Simulation summary

When CaCN2 [R-3m] is calculated with DFT (r2SCAN), the volume is 14.6 Å³ per atom. When CaCN2 (R-3m) is measured, the volume is 14.54 Å³/atom (diffraction).
We ran PET-OMat-S (machine-learned potential) on tetragonal YTi2InC (yttrium titanium indium carbide) [P4/mmm, tetragonal] and found that its elastic constant C44 is 59.35 GPa, its Poisson's ratio (Hill average) is 0.216, its longitudinal speed of sound in a polycrystal is 6.158 km/s, its transverse speed of sound in a polycrystal is 3.708 km/s and its elastic Debye temperature is 465.5 K.
We ran hybrid DFT (HSE06) on orthorhombic In2AlAs3 (indium aluminum arsenide) [Cmc21, orthorhombic] and found that its computed smallest direct gap is 1.190 eV.
We ran DFT (r2SCAN) on tetragonal Mo-Pd-Zn compound MoPd6Zn [P4/mmm, tetragonal] and found that its volume is 14.7 Å³ per atom.